DFT results

Ga4Sc3AlO12 [P1] | HSE06 hybrid DFT | calculated band gap: 4.93 eV
TiVSi2 [Cmmm] | DFT (PBEsol) | volume: 13.4 Å³/atom
monoclinic Ti5NbN6(1 0 0) [C2/m], 9.0 Å thick | optB88-vdW | density of states within about 0.2 eV of the Fermi level: 0.446 states/eV per atom
LaIrNiAs2 [P4/nmm] | MACE-MPA-0 (machine-learned potential) | energy of formation: -0.83 eV/atom
HfGeSi4N8 [Pm], neutral Ge-on-Si antisite (site 2 of 4), 42-atom cell | LAK | calculated widest gap near the Fermi level: 3.640 eV | calculated gap between filled and empty levels: 3.640 eV
trigonal ordered InSe0.5S0.5 [P3m1], 2D sheet, 2 layers thick | WC | calculated smallest direct gap: 1.197 eV
L10 NiFe [P4/mmm], (101) surface, 12.3 Å film | DFT (PBEsol) | density of states within about 0.2 eV of the Fermi level: 0.824 states/eV per atom | spin polarisation near the Fermi level: -58.12 % | largest spin moment on one atom: 2.879 μB
rhombohedral BiSbSeTe2 [R3m], 2D sheet, 2 layers thick | r2SCAN+D3(BJ) | calculated band gap: 0.68 eV
AsGaSe2Te [Cm] | PBEsol+D3(BJ) | calculated band gap: 0.00 eV
2H-InAs | WC (remark: doubtful: it includes the strain energy of another functional's geometry) | energy of formation: -0.19 eV/atom; vs measured: InAs (F-43m): formation enthalpy = -58.6 kJ/mol (298 K)
monoclinic AgSbBr4 [P2/m], 2D sheet, thickness 1 layer | PBE+D3(BJ) | cleavage energy: 0.22 J/m2
monoclinic Sc2AlN3(1 0 0) [C2/m], 9.2 Å thick | r2SCAN meta-GGA | ionization energy: 4.21 eV
zinc-blende AlAs | DFT (PBE) | static permittivity: 11.6; vs measured: static permittivity = 10 (zincblende, low frequency)
α-Mg3Bi2 [P-3m1], (11-20) surface, 4.7 Å film | SCAN | ionization energy: 4.70 eV
tetragonal Na2PtH4 [I4/mmm] | DFT (PBEsol) (remark: doubtful) | hole mass (harmonic mean over directions): 2.168 m_e
tetragonal SrTiO3 [I4/mcm] | rigid-ion Morse (force field) (remark: doubtful) | bulk modulus: 169 GPa; vs measured: SrTiO3 (cubic perovskite, Pm-3m): bulk modulus = 173.3 GPa
defect chalcopyrite ZnGa2S4, S(i)^0 defect, 35-atom cell, chemical potentials of the pure elements | PET-OMat-S (machine-learned potential) | defect formation energy: 1.92 eV
Cd2SeSO8 [Pm] | MACE-MPA-0 (machine-learned potential) | volume: 13.6 Å³/atom
monoclinic ordered ScGeSbTe1.5Se2.5 [Pm] | rev-vdW-DF2 (remark: doubtful) | density of states within about 0.4 eV of the Fermi level: 0.127 states/eV per atom
rhombohedral AlInO3 [R3c], V(Al)^0 defect, simulation box of 40 atoms | DFT (PBE) | net spin moment of the cell: 2.993 μB | largest spin moment on one atom: 0.294 μB
rhombohedral Fe2Ni3(10-11) [R-3m], 4.3 Å thick | DFT (PBEsol) | density of states within about 0.2 eV of the Fermi level: 1.302 states/eV per atom | spin polarisation near the Fermi level: -73.32 % | largest spin moment on one atom: 2.775 μB
rhombohedral GeSb2Se4 [R3m], 2D sheet, 2 layers thick | revPBE (remark: doubtful) | work function: 4.53 eV
cubic CoFe [Pm-3m] | DFT (PBEsol) | volume: 10.9 Å³/atom; vs measured: volume = 11.66 Å³/atom (diffraction)
MnP-type NiSi(1 0 0), 5.1 Å thick | DFT (PBE) | density of states within about 0.2 eV of the Fermi level: 0.735 states/eV per atom